Formula & Symmetry & Case & Method & Remark & Result & experimental value \\
\hline
NbNi2Si3 & P-4m2 & on the lattice of VNi2Si3 & LDA & - & DOS within ~0.2 eV of E$_F$ 0.460 states/eV per atom & - \\
IrLiSnZr & F-43m, cubic & - & r²SCAN & - & average electron effective mass 0.53 m0 & - \\
BaBiAsO6 & P312 & - & MACE-MPA-0 (machine-learned potential) & - & formation enthalpy -1.7 eV atom⁻¹ & - \\
MgHf2Pt2 & Immm & - & GGA-PBEsol & - & lowest Γ-point phonon frequency excluding acoustic modes (imaginary reported as negative) 70.69 1/cm; total EPC strength λ 0.856; electron mean free path (EMFP) at 300 K 3.890 nm & - \\
CoPt3Ni4 & P4/mmm & - & EAM (force field) & - & Hill shear modulus 54.29 GPa; E$_{Hill}$ 148.9 GPa; c$_{11}$ 281.2 GPa; c$_{12}$ 139.6 GPa; c$_{13}$ 177.6 GPa; c$_{33}$ 203.5 GPa & - \\
AlTe (aluminum monotelluride) & C2/m, monoclinic & - & GGA-PBEsol & - & theoretical energy gap 0.0 eV & - \\
P$_6$Sr & Fddd, orthorhombic & - & r²SCAN & - & atomic volume 21 A^3/atom & - \\
Ga4AlN4As & I-4m2 & at 10 GPa & SevenNet-0 (machine-learned potential) & doubtful: it relaxed to a cell whose proportions differ from the given one's by over 8% & atomic volume 13 A^3/atom & - \\
W4MoC5 & Amm2 & - & HSE06 & - & DOS within ~0.2 eV of E$_F$ 0.106 states/eV per atom & - \\
Ag$_4$HfMg & Cmmm, orthorhombic & - & HSE06 & - & DOS within ~0.4 eV of E$_F$ 0.331 states/eV per atom & - \\
CdAl3N & Pm-3m & - & MACE-MPA-0 (machine-learned potential) & doubtful: the cell is unstable against strain in DFT & Hill shear modulus 62.32 GPa; E$_{Hill}$ 167.0 GPa; c$_{11}$ 267.6 GPa; c$_{12}$ 126.4 GPa; c$_{44}$ 57.33 GPa; VRH Poisson's ratio 0.340 & - \\
beta-GaSe & P63/mmc & at 2 GPa & HSE06+D3(BJ) & - & theoretical lowest direct band-gap energy E$_{dir}$ 1.912 eV & GaSe (P63/mmc) at ambient pressure: smallest direct gap = 1.97 eV (powder, diffuse reflectance) \\
Cd$_5$S$_3$Te$_2$ & I-4m2, tetragonal & - & r²SCAN & - & unit-cell edge length a 4.383 Å; lattice parameter c 30.19 Å; volumetric mass density 5.231 g/cc; nearest-neighbor distance averaged over all atoms 2.642 Å & - \\
AgCuN$_2$O$_2$Pb$_2$ & Pm, monoclinic & - & GGA-PBEsol & without LO-TO splitting & highest Γ-point phonon frequency 674 1/cm & - \\
CdSe$_2$Zn & P-4m2, tetragonal & -1% (001) biaxial strain & GGA-PBEsol & without LO-TO splitting & highest Γ-point phonon frequency 205 1/cm & - \\
Cu$_2$RuZr & P4/mmm, tetragonal & - & OFR2 & doubtful: it includes the strain energy of another functional's geometry & formation enthalpy -0.2 eV atom⁻¹ & - \\
Cu$_3$Pd & I4/mmm, tetragonal & - & LDA & - & formation enthalpy -0.1 eV atom⁻¹ & - \\
Pt3Cu & P4/mmm & - & GGA-PBEsol & - & atomic volume 14 A^3/atom & - \\
HfO$_2$ (hafnia) & Pmn2$_1$, orthorhombic & - & r²SCAN+D3(BJ)-ATM & - & static k value 20 & HfO2 (phase not stated): static permittivity = 25 (bulk value) \\
MoN$_6$W$_2$ & C222, orthorhombic & - & r²SCAN & - & atomic volume 21 A^3/atom & - \\
Br$_5$ClIn$_2$ & P1, triclinic & - & r²SCAN+D3(BJ) & - & average electron effective mass 0.42 m0 & - \\
Al$_4$InTi$_5$ & P4/mmm, tetragonal & - & LDA & - & DOS within ~0.2 eV of E$_F$ 0.853 states/eV per atom & - \\
Ca$_2$Si (dicalcium silicide) & Fm-3m, cubic & - & vdW-DF3-opt1 & - & theoretical energy gap 0.5 eV & Ca2Si (Pnma): band gap = 0.9 eV (298 K, from conductivity slope or optical absorption edge, not stated which) \\
CaGa$_2$Se$_4$ (calcium selenogallate) & P-42m, tetragonal & - & LDA & - & formation enthalpy -0.9 eV atom⁻¹ & - \\